Formula, Space group, System, Functional, Remark, Result, expt.
Ta2PdS3Te3, -, two-dimensional crystal, MACE-MPA-0 (machine-learned potential), -, E_f -0.59 eV/atom, -
HgZnSSe, "P3m1, no. 156", "(11-20)-oriented surface, thickness t = 8.3 Å", PBE, -, VBM depth below vacuum 5.86 eV, -
ScInO3, "R3c, no. 161", -, PBEsol, -, c13 118.7 GPa; c33 230.0 GPa; c44 71.23 GPa, -
Se, "P3121, no. 152", "substitutional I dopant, -1% biaxial strain in the (0001) plane, 1/27 doping", PBE, doubtful: it includes the strain energy of another functional's geometry, energy of substitution 0.51 eV, -
InSbTe3, P-1, "neutral Sb-on-In antisite, 30-atom cell", r2SCAN, -, D(E) averaged from about 0.4 eV below to about 0.4 eV above EF 0.297 states/eV per atom, -
WN, "P63mc, no. 186", "neutral W vacancy, supercell of 36 atoms, under tungsten-rich conditions", SevenNet-l3i5 (machine-learned potential), -, defect formation energy 1.49 eV, -
SbTaO4, "Pc, no. 7", -, MACE-MPA-0 (machine-learned potential), -, mean atomic volume 14.0 A^3/atom, SbTaO4 (Pnna): volume 13.37 Å³/atom (diffraction)
rock-salt NaCl, Fm-3m, "(110) surface, 12.1 Å film", HSE06@PBE, -, VBM depth below vacuum 7.33 eV, NaCl (Fm-3m): ionisation energy 9 eV